Simulation summary

With DFT (LDA), we obtain for K2SiF6 in Fm-3m a cell volume per atom of 13.1 A^3/atom. Experiment gives it a volume of 14.95 Å³/atom (298 K, diffraction).